When orthorhombic K2Na2GeSe4 (Fddd, no. 70) is calculated with SevenNet-l3i5+D3(BJ) (machine-learned potential) (remark: without LO-TO splitting), the top optical phonon is 276 cm⁻¹.
When monoclinic sodium carbonate (+1.5% biaxial (001) strain at constant perpendicular cell length) is calculated with r2SCAN meta-GGA (remark: without LO-TO splitting), the top optical phonon is 1442 cm⁻¹. As measured, Na2CO3 (C2/m) has a highest zone-centre phonon of 1425 cm⁻¹ (film, 80 K, infrared absorption).
We ran DFT (PBE) on t-tellurium (remark: without LO-TO splitting) and found that its top optical phonon is 130 cm⁻¹. As measured, it has a highest zone-centre phonon of 141.1 cm⁻¹ (hexagonal (trigonal) tellurium, Raman).
We ran PET-OMAD-S (machine-learned potential) on monoclinic ordered Hg0.25Zn0.75S (Pm, no. 6) (ε_biax = +1% in the (010) plane) (remark: without LO-TO splitting) and found that its top optical phonon is 332 cm⁻¹.
When rock-salt tin monosulfide (Fm-3m, no. 225) is calculated with DFT (PBEsol) (remark: without LO-TO splitting), the top optical phonon is 39 cm⁻¹.
We ran WC on tetragonal AuLi2AsS4 (P-42m, no. 111) (remark: without LO-TO splitting) and found that its top optical phonon is 393 cm⁻¹.
We ran DFT (PBE) on wurtzite indium antimonide (+2% biaxial (10-10) strain at constant perpendicular cell length) (remark: without LO-TO splitting) and found that its top optical phonon is 159 cm⁻¹. As measured, unstrained InSb (zinc blende, F-43m) has a highest zone-centre phonon of 180 cm⁻¹ (Raman spectroscopy).
When monoclinic hafnium trisulfide (P2_1/m, no. 11) (ε_biax = +1.5% in the (001) plane) is calculated with PBE+D3(BJ) (remark: without LO-TO splitting), the top optical phonon is 511 cm⁻¹. When unstrained HfS3 (P21/m) is measured, the highest zone-centre phonon is 527 cm⁻¹ (298 K, Ag mode, Raman).
When a 2D form of Sn2CO2 (+3% in-plane biaxial strain) is calculated with r2SCAN meta-GGA (remark: without LO-TO splitting), the top optical phonon is 657 cm⁻¹.
When orthorhombic LaBi2 (Cmce, no. 64) is calculated with PET-MAD-S 1.6 (machine-learned potential) (remark: without LO-TO splitting), the top optical phonon is 111 cm⁻¹.
We ran SevenNet-l3i5 (machine-learned potential) on PtNiGe (P63/mmc) (remark: without LO-TO splitting) and found that its top optical phonon is 245 cm⁻¹.
We ran DFT (PBEsol) on tetragonal KAg2PS4 (I-42m, no. 121) (ε_biax = +2% in the (100) plane) (remark: without LO-TO splitting) and found that its top optical phonon is 512 cm⁻¹.
We ran SevenNet-0 (machine-learned potential) on cubic MgHgBi (F-43m, no. 216) (remark: without LO-TO splitting) and found that its top optical phonon is 113 cm⁻¹.
When orthorhombic Fe7Ni (Cmmm, no. 65) is calculated with PET-OMat-S (machine-learned potential) (remark: without LO-TO splitting), the top optical phonon is 305 cm⁻¹.
We ran PET-OMAD-S+D3(BJ) (machine-learned potential) on rhombohedral AsPSeTe2 (R3m, no. 160) (remark: without LO-TO splitting) and found that its top optical phonon is 301 cm⁻¹.
When Sc5Al3N8 (P-6m2) is calculated with MACE-MPA-0 (machine-learned potential) (remark: without LO-TO splitting), the top optical phonon is 637 cm⁻¹.
We ran DFT (PBE) on Al2AsSb (R3m) (+1% uniaxial strain along [11-20]) (remark: without LO-TO splitting) and found that its top optical phonon is 345 cm⁻¹.
When orthorhombic ordered Si0.5Sn0.5 (Pmm2, no. 25) is calculated with PET-MAD-S 1.6 (machine-learned potential) (remark: without LO-TO splitting), the top optical phonon is 414 cm⁻¹.
We ran PBE+D3(BJ) on trigonal selenium (P3_221, no. 154) (ε_biax = -2.4% in the (0001) plane) (remark: without LO-TO splitting) and found that its top optical phonon is 198 cm⁻¹. In the lab, unstrained Se (trigonal, P3121) shows a highest zone-centre phonon of 233 cm⁻¹ (vibrational spectroscopy).
When LaAlH6 (R-3m) (+1% biaxial strain in the (0001) plane) is calculated with MACE-MPA-0+D3(BJ) (machine-learned potential) (remark: without LO-TO splitting), the top optical phonon is 1635 cm⁻¹.
When tetragonal WVSi (I4mm, no. 107) is calculated with PET-OMat-S (machine-learned potential) (remark: without LO-TO splitting), the top optical phonon is 353 cm⁻¹.
When Ca2AsBr (P3m1) (on the lattice of Cd2AsBr) is calculated with PET-OMat-S (machine-learned potential) (remark: without LO-TO splitting), the top optical phonon is 274 cm⁻¹.
When Sc3In2N5 (I4/mmm) (+1.5% biaxial strain in the (001) plane, other dimensions held) is calculated with r2SCAN+D3(BJ) (remark: without LO-TO splitting), the top optical phonon is 641 cm⁻¹.
We ran r2SCAN+D3(BJ)-ATM on minrecordite CaZnC2O6 (remark: without LO-TO splitting) and found that its top optical phonon is 1430 cm⁻¹.